Simulation summary

crystal; symmetry; functional; calculated band gap [eV]; measured
tetragonal Ba1 O6 Sr1 Zr2; I4mm, no. 107; r²SCAN; 3.82; -
orthorhombic O8 Pb2 Te3; Cmcm, no. 63; r²SCAN; 3.38; -
orthorhombic antiperovskite Ca₃GeO; Pnma, no. 62; HSE; 0.64; Ca3GeO (Imma): band gap 0.8 eV (powder, diffuse reflectance)
scheelite-type barium molybdate; -; HSEsol; 5.73; optical gap 4.47 eV (scheelite, powder, ball-milled 30 min at 850 rpm, crystallite size 27 nm, UV-Vis absorption)
tetragonal O6 Rh2 U1; P4₂/mnm, no. 136; HSE; 2.13; -
monoclinic F8 In2 Mn3; C2/m, no. 12; r²SCAN+U+rVV10; 3.05; -
tetragonal Mg4 S1 Se2 Te1; P4̄m2, no. 115; vdW-DF3-opt2; 1.85; -
trigonal Hf1 S1 Te1; P3̄m1, no. 164; r²SCAN+rVV10; 0.09; -